First-principles data

1. bcc Fe(001) slab, 18.5 Å film: EAM (force field) surface energy 1.79 J/m² [observed: Fe (Im-3m): mean surface energy 1.95 J/m² (in ultra high vacuum or helium)]
2. NaSbO3 (Fd-3m), neutral Sb interstitial, 40-atom cell, from the pure elements: DFT (PBE) defect formation energy 2.73 eV
3. RuIrW2O10 (#8): PET-OMat-S (machine-learned potential) shear modulus (Hill average) 86.23 GPa, Young's modulus (Hill average) 224.2 GPa, highest zone-centre vibration of the computed cell 931.3 cm⁻¹, energy of mixing from IrWO5 and RuWO5 in the Amm2 structure -8.973 meV/atom, Poisson's ratio (Hill average) 0.300, longitudinal speed of sound in a polycrystal 6.473 km/s
4. HfTiN2(010) slab (#59), 6.6 Å film: DFT (r2SCAN) density of states within about 0.2 eV of the Fermi level 0.355 states/eV per atom
5. Pt2GeSi (#6), Sb_Ge (site 4 of 4), 1 in 8: DFT (PBEsol) density of states within about 0.4 eV of the Fermi level 0.295 states/eV per atom
6. corundum-type V2O3(0001) slab (#167), 9.6 Å film: RPBE work function 3.13 eV [observed: V2O3 (R-3c): work function 4.9 eV (photoemission spectroscopy)]
7. K3SbSe4 (#161), Cl_Se (4-fold site), 1 in 16: DFT (r2SCAN) net spin moment of the cell 1 μB, largest spin moment on one atom 0.141 μB
8. Hf3ZrO8 (#38), neutral V_O (site 4 of 6), 24-atom cell, from the pure elements: DFT (LDA) (remark: doubtful: it includes the strain energy of another functional's geometry) defect formation energy 6.93 eV
9. GeSi7 (#6), neutral V_Ge (site 2 of 2), 32-atom cell, Ge-rich: PET-MAD-S 1.6 (machine-learned potential) defect formation energy 4.00 eV
10. ZrTa4C5(010) slab (#71), 4.5 Å film: DFT (PBE) density of states within about 0.2 eV of the Fermi level 0.450 states/eV per atom
11. Mg3Zn2CdS3Se3 (Cm): PET-MAD-S 1.6 (machine-learned potential) bulk modulus 56 GPa
12. NiSi2 (Fm-3m), neutral Si interstitial, 24-atom cell, Ni-rich: rSCAN (remark: doubtful: it includes the strain energy of another functional's geometry) defect formation energy 5.32 eV
13. GaSe (#12), freestanding sheet, 1 layer: HSE06@PBE ionization potential 5.67 eV [observed: GaSe (P-6m2): ionisation energy 5.4 eV (ultraviolet photoemission in ultrahigh vacuum)]
14. InPS4 (#82), neutral V_In, 30-atom cell: DFT (PBEsol) mean outward shift of the defect site's first shell of neighbours -0.408 Å, largest shift of a host atom 1.741 Å
15. Fe3Co4Ni (Amm2): PET-OMat-S (machine-learned potential) shear modulus (Hill average) 77.86 GPa, Young's modulus (Hill average) 163.5 GPa, highest zone-centre vibration of the computed cell 283.9 cm⁻¹, energy of mixing from Fe3Co5 and Fe3Ni5 in the Amm2 structure 0.126 meV/atom
16. InBP2(11-20) slab (#160), 3.7 Å film: DFT (PBE) mean distance to the nearest neighbour 2.050 Å, distance between the film's outermost nuclei 2.699 Å, shortest distance between two atoms 1.875 Å
17. YPO4, (100) film, about 10 Å thick: DFT (LDA) computed smallest direct gap 5.123 eV
18. InGaS2 (#31), neutral V_In, 32-atom cell: DFT (PBE) (remark: doubtful) computed widest gap near the Fermi level 1.042 eV, computed gap between filled and empty levels 0.000 eV
19. In2TeSe (#160), freestanding sheet, 1 layer: PBE0@PBE (remark: doubtful) electron affinity 3.88 eV
20. GeSiO4(010) slab (#14), 8.6 Å film: DFT (LDA) ionization potential 8.73 eV
21. Ba2ZnTeO6 (Fm-3m), Au substituting for Zn, 1 in 4: DFT (PBEsol) computed gap between filled and empty levels 0.000 eV
22. TaMoS4 (#12): PBE+D3(BJ) energy of formation -1.09 eV per atom
23. GeSb2Se2Te2 (#160): PET-MAD-S 1.6 (machine-learned potential) (remark: doubtful: it includes the strain energy of another functional's geometry) energy of formation -0.14 eV per atom
24. rutile SnO2(001) slab, 8.1 Å film: DFT (PBE) ionization potential 6.46 eV [observed: SnO2 (rutile, P42/mnm): ionisation energy 8.5 eV]